How well do first-principles methods describe UNiC2 (P4/nmm)?

Lattice constant a
- calculated, DFT (PBEsol): 3.452 Å
- lab: 3.512 Å (polycrystal, powder X-ray diffraction)

Lattice constant c
- calculated, DFT (PBEsol): 7.253 Å
- lab: 7.339 Å (polycrystal, powder X-ray diffraction)